Calculated properties

Task: estimate the PBEsol result for FeSe2 (Pa-3).
Answer: volume 15.4 Å³ per atom
In the lab, FeSe2 (Pnnm) shows a volume of 16.48 Å³/atom (50 K, diffraction).

Task: estimate the PET-MAD-S 1.6+D3(BJ) (machine-learned potential) result for rocksalt BaSe (-1.5% biaxial strain in the (001) plane).
Answer: volume 35.0 Å³ per atom
When unstrained BaSe (Fm-3m) is measured, the volume is 35.94 Å³/atom (diffraction).

Task: estimate the PBEsol result for rock-salt NbC (Fm-3m) (at 7.5 GPa).
Answer: volume 10.8 Å³ per atom
In experiments on NbC (Fm-3m) at ambient pressure, the volume is 11.16 Å³/atom (diffraction).

Q: What does PBEsol give for body-centered cubic Li (at 2 GPa)?
A: The volume is 17.9 Å³ per atom.
Measurements on Li (Im-3m) at ambient pressure find a volume of 21.61 Å³/atom (293 K, diffraction).

Task: estimate the PET-OMAD-S (machine-learned potential) result for HfTi2C3 (I4/mmm).
Answer: volume 10.8 Å³ per atom

Q: What does MEAM (force field) give for Pt2Al3 (P-3m1)?
A: The volume is 16.2 Å³ per atom.

Task: estimate the rigid-ion Morse (force field) result for MgAl2O4 spinel (Fd-3m) (at 1.5 GPa).
Answer: volume 9.3 Å³ per atom
In experiments on MgAl2O4 (Fd-3m) at ambient pressure, the volume is 9.45 Å³/atom (diffraction).

Q: What does PW91 give for NiAs-type SnCu (P63/mmc)?
A: The volume is 19.5 Å³ per atom.
As measured, SnCu (P63/mmc) has a volume of 19.33 Å³/atom (diffraction).

Q: What does PBEsol give for ordered PtGe0.5Si0.5 (P4mm)?
A: The volume is 15.0 Å³ per atom.

Task: estimate the PBEsol result for L12 ScPd3 (Pm-3m).
Answer: volume 15.3 Å³ per atom
When it is measured, the volume is 15.79 Å³/atom (diffraction).

Task: estimate the PET-OMAD-S (machine-learned potential) result for LiCa (P4/mmm).
Answer: volume 30.5 Å³ per atom

Task: estimate the PBEsol result for rocksalt YAs (-1.5% biaxial strain in the (001) plane).
Answer: volume 23.1 Å³ per atom
When unstrained YAs (Fm-3m) is measured, the volume is 24.21 Å³/atom (diffraction).